DFT results

Within HSE12, cadmium titanium oxide (Cmc21, #36) is found to have a computed band gap E_g of 4.19 eV. Measurements on CdTiO3 (Pnma) find a band gap of 2.8 eV (powder, diffuse reflectance).
Pb3S2Te (P-3m1, #164) was studied in HSE06, where its computed band gap E_g equals 0.83 eV.
Within GGA-PBEsol, AlB2N3 (I-4m2) (at 6 GPa) is found to have a computed band gap E_g of 3.02 eV.
InB3N4 (P-43m) (at 6 GPa) was studied in M06-SX, where its computed band gap E_g equals 5.06 eV.